triclinic RbNbO3: calculated and measured properties

Volume
- calculated, r2SCAN+rVV10: 17.87 Å³/atom
- calculated, DFT-PBE: 18.17 Å³/atom
- calculated, DFT-r2SCAN: 17.47 Å³/atom
- measured: 17.27 Å³/atom (diffraction)